First-principles data

RbCuUS3 (Cmcm) | r²SCAN | atomic volume: 25.3 Å^3/atom [experiment: volume = 24.64 Å³/atom (153 K, diffraction)]
monoclinic PtIBr (Pc) | r2SCAN+rVV10 | atomic volume: 28.4 Å^3/atom
ReIrSi3 (Pcca) | r²SCAN | atomic volume: 14.3 Å^3/atom
CaBe2Ge2-type BaPt2As2 | r²SCAN | atomic volume: 21.1 Å^3/atom
Mg3CdSe4 (Amm2) | r2SCAN+rVV10 | atomic volume: 27.8 Å^3/atom
rhombohedral La2MgNiO6 (R-3) | r²SCAN | atomic volume: 11.4 Å^3/atom
rhombohedral Ti2Co4HgSn (R-3m) | r²SCAN | atomic volume: 14.0 Å^3/atom
cubic ScGa3P4 (P-43m) | HSE06 | atomic volume: 21.9 Å^3/atom
monoclinic RbLuCl4 (P2/c) | r2SCAN+rVV10 | atomic volume: 30.7 Å^3/atom
trigonal CaCu2S2 (P-3m1) | r2SCANh | atomic volume: 17.2 Å^3/atom
orthorhombic RbNaTiO3 (Cmcm) | r²SCAN | atomic volume: 14.9 Å^3/atom
monoclinic KCrF5 (C2/c) | r2SCAN+U | atomic volume: 14.4 Å^3/atom